Computed values

We ran LDA+SOC on AsFrN2 (space group Fd-3m) and found that its mean atomic volume is 16.6 Å³/atom. We ran PET-OMat-S (machine-learned potential) on PbSe2 (space group Pnnm) and found that its mean atomic volume is 32.9 Å³/atom. When Al3F4GaS4 (space group P3m1) is calculated with r2SCAN+D3(BJ), the mean atomic volume is 19.0 Å³/atom. When Ba2O6Os (space group P-3m1) is calculated with r2SCAN meta-GGA, the mean atomic volume is 14.3 Å³/atom. When La3Zn2 (space group Immm) is calculated with SG4, the mean atomic volume is 26.9 Å³/atom. When ordered Mg0.75Hg0.25Te (space group P-43m) is calculated with HSE06 hybrid DFT, the mean atomic volume is 34.1 Å³/atom. When Au2Cu2ScSn (space group Imm2) is calculated with GAM, the mean atomic volume is 18.2 Å³/atom. When BaAgPO4 (space group I-4) is calculated with MACE-MPA-0 (machine-learned potential), the mean atomic volume is 19.8 Å³/atom. We ran rev-vdW-DF2 on K2PtSSe (space group C2/c) and found that its mean atomic volume is 25.7 Å³/atom. We ran MACE-MPA-0 (machine-learned potential) on TaNO (space group C2/m) and found that its mean atomic volume is 13.9 Å³/atom. Measurements on it find a volume of 13.51 Å³/atom (diffraction). When Sn2AlNbO6 (space group Pmm2) is calculated with DFT (PBEsol) (remark: doubtful: it relaxed to a cell whose proportions differ from the given one's by over 8%), the mean atomic volume is 12.3 Å³/atom. When CaFePtSi2 (space group I-4m2) is calculated with optB86b-vdW, the mean atomic volume is 16.1 Å³/atom.